{"compound": "Cl₄PbSr", "space_group": "P4/nmm, #129", "method": "vdW-DF-C09", "lowest optical-branch frequency at the BZ center (negative for an imaginary mode) [cm^-1]": -53.81}
{"compound": "O₄TcTl", "space_group": "I4₁/a, #88", "method": "DFT (PBEsol)", "elastic Debye temperature θ_D [K]": 155.9}
{"compound": "Bi₃Eu", "space_group": "P4/mmm, #123", "system": "under biaxial strain of +0.75% in the (001) plane", "method": "r2SCAN meta-GGA", "DOS within ~0.4 eV of E_F [states/eV per atom]": 0.858, "maximum site-projected spin moment [μB]": 6.893}
{"compound": "BP", "space_group": "P6₃/mmc, #194", "method": "rev-vdW-DF2", "lowest optical-branch frequency at the BZ center (negative for an imaginary mode) [cm^-1]": 43.76}
{"compound": "Br₆GeZn", "system": "2D slab", "method": "DFT (PBE)", "cell length a [Å]": 6.586, "nearest-neighbor distance averaged over all atoms [Å]": 2.540, "thickness between the outermost atoms [Å]": 2.952}
{"compound": "ω-Zr", "space_group": "P6/mmm", "method": "DFT (PBE)", "elastic Debye temperature θ_D [K]": 305.1, "measured": "Debye temperature = 306.1 K (polycrystal, from elastic constants, from ultrasonic speeds at about 7-11 GPa)"}
{"compound": "Hf₂O₈SiSn", "space_group": "I-4m2, #119", "system": "+4.5% biaxial (100) strain at constant perpendicular cell length", "method": "PBE0@PBE", "theoretical electronic band gap [eV]": 5.15}
{"compound": "ordered Sn₀.₂₅Ge₀.₇₅Se", "space_group": "Pm, #6", "system": "+1% uniaxial deformation along [100]", "method": "rev-vdW-DF2", "remark": "doubtful", "hole eff. mass (directional harmonic avg.) [m_0]": 0.349}
{"compound": "ordered Ge₁.₅Si₁.₅N₄", "space_group": "Imm2, #44", "system": "under biaxial strain of +1% in the (001) plane", "method": "PBE0@PBE", "theoretical lowest direct bandgap [eV]": 4.088}
{"compound": "PtNiAl2", "space_group": "P4/mmm", "system": "+3.38% shear strain between [010] and [001]", "method": "optB88-vdW", "DOS within ~0.2 eV of E_F [states/eV per atom]": 0.383, "average electron speed at the Fermi level [10⁵ m/s]": 7.633, "strain energy per atom [meV atom⁻¹]": 4.286, "shearing stress (τ) [GPa]": 3.041}
{"compound": "AuCeSn", "space_group": "P6₃mc, #186", "method": "DFT (PBEsol)", "spin polarisation near the Fermi level [%]": 92.77, "maximum site-projected spin moment [μB]": 0.859}
{"compound": "rocksalt MgS", "method": "DFT (PBEsol)", "shear modulus (VRH average) [GPa]": 55.19, "aggregate Young's modulus Y (VRH) [GPa]": 134.3, "C11 [GPa]": 154.1, "C12 [GPa]": 41.48, "C44 [GPa]": 54.45}